As measured, undoped W0.5Mo0.5S2 (alloy, P63/mmc) has a band gap of 1.4 eV (photoluminescence at ambient conditions). Molybdenum-site antimony in ordered W₀.₅Mo₀.₅S₂ (space group P6̄m2) (+2% (0001) epitaxial strain, dopant fraction 1/4) was studied in PBEsol (remark: doubtful: the moment doesn't fit the electron count, so bands are partly filled on this k-mesh), where its calculated widest gap near the Fermi level equals 0.223 eV and its calculated gap between filled and empty levels equals 0.000 eV.
A sheet of WMo2S3Se3 (space group Cm) (1 layer) was studied in r2SCAN+rVV10 (remark: doubtful), where its electron affinity equals 3.6 eV.
A neutral carbon monovacancy in Si₅C (space group I4̄m2) (Si-rich limit, 30-atom supercell) was studied in PET-MAD-S 1.6 (machine-learned potential), where its formation energy equals 2.5 eV.
Within MACE-MPA-0 (machine-learned potential), BaPbSr₂Sn₄O₁₂ (space group P4/mmm) is found to have a highest zone-centre vibration of the computed cell of 747.1 cm⁻¹.
Within LDA, a neutral S vacancy (next to 3 W) in NbWS4 (space group P-6m2) (24-atom cell) is found to have a density of states within about 0.4 eV of the Fermi level of 0.421 states/eV per atom.
Within PBE+D3(BJ)+SOC, AlIn2GaP3As (space group Cm) is found to have a calculated band gap of 0.8 eV.
Within MACE-MPA-0 (machine-learned potential), ordered GeTe₀.₅Se₀.₅ (space group Pm) is found to have a volume of 26 Å³ per atom.
Within HSE06@PBE, the (001) face of stolzite (PbWO₄) (t_film = 11.9 Å) is found to have an ionization energy of 7.9 eV.